First-principles data

[r²SCAN] BaZnO2 (Cmcm), +2% biaxial strain in the (010) plane: εs = 19
[r²SCAN] Ac4N2Se3 (C2/m): εs = 17
[r²SCAN] TiBaLi₂O₄ (I4̄2m): εs = 11
[GGA-PBEsol] sodium hydrogen selenide (NaHSe) (C2): εs = 5
[r²SCAN+D4] KBaSb (F-43m): εs = 9
[GGA-PBEsol] Ac₂SeSCl₂ (P4̄m2): εs = 13
[GGA-PBEsol] RbCsTe (P4/nmm), under biaxial strain of -3% in the (001) plane: εs = 6
[r²SCAN+D3(BJ)-ATM] Rb₂Cs₂OI₂ (I4/mmm): εs = 7
[r²SCAN] GaKSiS₄ (I4̄): εs = 7
[r²SCAN] Cs2PdTe2 (Immm) (remark: doubtful): εs = 10
[r²SCAN+D3(BJ)-ATM] strontium carbonate (SrCO₃) (R3m), uniaxial strain ε = +2% along [11̄00]: εs = 8 [lab value: unstrained SrCO3 (strontianite): static permittivity 8.85 (at 167 kHz)]
[GGA-PBEsol] NaLaSrSSe₂ (Cmcm): εs = 19
[GGA-PBEsol] AgBa₂P (R3̄m) (remark: doubtful): εs = 18
[GGA-PBEsol] In₄CdMgO₈ (F4̄3m): εs = 10
[GGA-PBEsol] Zn₂MgSrF₈ (Cmmm), +2.4% biaxial strain in (001), no Poisson relaxation: εs = 11
[GGA-PBEsol] orthorhombic barium indate, uniaxial strain ε = -1.2% along [100] (remark: doubtful): εs = 15
[r²SCAN] lutetium fluoride (LuF₃) (P3̄m1): εs = 10 [lab value: LuF3 (Pnma): static permittivity 16.11 (along c, 295 K, polarized infrared reflectance)]
[r²SCAN] K₂SeO₃ (P3̄m1): εs = 11
[r²SCAN] InAlN₂ (P4̄m2), uniaxial [100] strain of +3%, laterally clamped: εs = 11
[LDA] TeSO₆ (R3̄): εs = 20
[GGA-PBEsol] LiBSe₂ (I4̄2d): εs = 8
[GGA-PBEsol] Mg₂NaCsAs₂ (P4mm) (remark: doubtful): εs = 14
[r²SCAN] PtPd₂Cs₂Se₄ (Fmmm): εs = 9
[GGA-PBEsol] Hf₂N₂Se (P6₃/mmc): εs = 21